First-principles data

Ce3Tl [Pm-3m, no. 221] by r²SCAN -> sizes of spin moments (with spin-orbit coupling, Ce) 1.38 μB, net spin moment (with spin-orbit coupling) 4.91 μB per formula unit
BaF6HgZn [P312, no. 149] by r²SCAN -> electron effective mass 0.71 electron masses
CaRu3V2 [P4/mmm, no. 123] by r²SCAN -> states at the Fermi level per eV per atom of its element (Ca 3d) 0.46, states at the Fermi level per eV per atom of its element (V 3d) 0.81, states at the Fermi level per eV per atom of its element (Ru 4d) 0.43
K2Hg3Ge2S8 [C2] by r²SCAN + spin-orbit coupling -> r2SCAN gap with the coupling 1.75 eV; vs experiment: band gap 2.7 eV
Pd14PtZn [Amm2, no. 38] by r²SCAN -> magnetic moment 0.31 μB per atom
GaLi5O4 [Pmmn, no. 59] by r²SCAN -> electron density of states mass 0.54 m_e, effective density of conduction states at 300 K 1e+19 per cm³, distance to the next conduction band 1.49 eV, hole mass 2.2 m_e, hole density of states mass 3.2 m_e, effective density of valence states at 300 K 1.4e+20 per cm³
Br6Na2SnTl [R3, no. 146] by r²SCAN+rVV10 shifted to the HSE06 gap -> refractive index at 589 nm (across c) 1.84, refractive index at 589 nm (along c) 1.83
C14H20MnN2O10 [P-1, no. 2] by r²SCAN+rVV10 -> electrons per atom (filled shells, C 2p) 2.4, band centre from the valence band top (filled shells, C 2p) -6.50 eV, electrons per atom (filled shells, O 2p) 4.9, band centre from the valence band top (filled shells, O 2p) -5.01 eV
Ba5O10Ru2 [P63/mmc, no. 194] by r²SCAN -> elastic constant (C11) 112 GPa, elastic constant (C12) 59.0 GPa, elastic constant (C13) 67.1 GPa, elastic constant (C33) 236 GPa, elastic constant (C44) 38.8 GPa
Ca3RhSr [Pm-3m, no. 221] by r²SCAN -> permittivity at 633 nm (ε1) -4.6, permittivity at 633 nm (ε2) 9.5
CSn2Ti6 [P-3m1, no. 164] by r²SCAN -> sizes of spin moments (with spin-orbit coupling, Ti) 0.27 μB
B3O5Rb [P212121, no. 19] by r²SCAN -> hole mass (along c) 8.2 m_e, hole mass (along b) 9.8 m_e, hole mass (along a) 26 m_e
LaMnN2 [Pmmn] by r²SCAN -> bulk modulus 164 GPa
InIr8Y3 [R3m, no. 160] by r²SCAN -> nearest neighbours (Ir–Ir) 2.65 Å, nearest neighbours (Y–Ir) 3.05 Å, nearest neighbours (Ir–In) 3.07 Å
AsC2Cr4Zn [P-6m2, no. 187] by r²SCAN -> elastic constant (C11) 249 GPa, elastic constant (C12) 109 GPa, elastic constant (C13) 72.5 GPa, elastic constant (C33) 205 GPa, elastic constant (C44) 82.2 GPa
C4H5AgN2 [P21/c, no. 14] by HSE06 -> calculated band gap 4.58 eV
WO(SO4)2 [P21/c] by r²SCAN + spin-orbit coupling -> valence spin splitting 0.00 meV, valence spin splitting coefficient α 0.00 eV Å, conduction spin splitting 0.00 meV, conduction spin splitting coefficient α 0.00 eV Å
epsilon-InSe [P-6m2] by HSE06 -> calculated band gap 1.15 eV; vs experiment: band gap 1.31 eV (4 K, near-band-edge photoluminescence peak)
Cs3O3PS [P21/m, no. 11] by r²SCAN -> mean Bader charge (Cs) 0.85 e, mean Bader charge (P) 3.38 e, mean Bader charge (O) -1.59 e, mean Bader charge (S) -1.18 e
CoNi2Be3 [Cmmm] by r²SCAN -> resistivity times mean free path along worst axis 14.5 ×10⁻¹⁶ Ω m²
CuO [P42/mmc, no. 131] by r²SCAN -> largest spin moment within a sphere 0.58 μB, best other order less best altermagnet -16 meV per magnetic atom; vs experiment: CuO (C2/c): ordered moment 0.6 μB (for Cu, approximate)
I3IrY3 [P21/m, no. 11] by r²SCAN+rVV10 -> mean Bader charge (Y) 1.67 e, mean Bader charge (Ir) -2.67 e, mean Bader charge (I) -0.78 e
Au4BaBi2 [I4/mmm, no. 139] by r²SCAN+rVV10 -> mean Bader basin volume (Ba) 25.6 Å³, mean Bader basin volume (Au) 24.8 Å³, mean Bader basin volume (Bi) 24.7 Å³
NiTi2Zn [P4mm, no. 99] by r²SCAN -> resistivity times mean free path along worst axis 19.7 ×10⁻¹⁶ Ω m²